Task: estimate the r2SCAN+rVV10 result for BiMg2Se3F in P-1.
Answer: volume per atom 21.5 Å³/atom

Task: estimate the PBEsol result for cubic Co4ZrY in F-43m, #216.
Answer: volume per atom 13.7 Å³/atom

Q: What does r2SCAN give for triclinic Be5BaP4 in P-1, #2?
A: The volume per atom is 15.6 Å³/atom.

Measurements on BiB3O6 (C2) find a volume of 11.13 Å³/atom (diffraction).
Q: What does r2SCANh give for BIBO (BiB3O6)?
A: The volume per atom is 11.3 Å³/atom.

Task: estimate the r2SCAN result for Mg6ReO8 in Fm-3m.
Answer: volume per atom 10.2 Å³/atom

Task: estimate the r2SCAN+rVV10 result for triclinic AlMoO7P in P1, #1.
Answer: volume per atom 14.4 Å³/atom

Q: What does HSE06 give for cubic MgLi4Cs6As28 in Fd-3m, #227?
A: The volume per atom is 45.7 Å³/atom.

Q: What does r2SCAN give for monoclinic Sn2Ge in C2/m, #12?
A: The volume per atom is 30.9 Å³/atom.

Q: What does r2SCANh give for V2SbO6 in P42/mnm?
A: The volume per atom is 10.5 Å³/atom.

Q: What does r2SCAN+D4 give for monoclinic MoO2I2 in C2/c, #15?
A: The volume per atom is 25.1 Å³/atom.

Task: estimate the r2SCAN result for tetragonal Al2CoMn in P4/mmm, #123.
Answer: volume per atom 12.5 Å³/atom

In the lab, MoO2 (P42/mnm) shows a volume of 11.02 Å³/atom (diffraction).
Q: What does r2SCAN+rVV10 give for monoclinic MoO2 in P21/c, #14?
A: The volume per atom is 11.2 Å³/atom.

Q: What does r2SCAN give for Mg3Ni3Rh8Ga2 in Pm-3m?
A: The volume per atom is 13.5 Å³/atom.

Task: estimate the r2SCAN+rVV10 result for triclinic MoSe4 in P1, #1.
Answer: volume per atom 25.6 Å³/atom

Task: estimate the r2SCAN result for tetragonal Pt2FeSc in I4/mmm, #139.
Answer: volume per atom 15.5 Å³/atom

Q: What does r2SCANh give for trigonal RhLiS2 in P3m1, #156?
A: The volume per atom is 17.0 Å³/atom.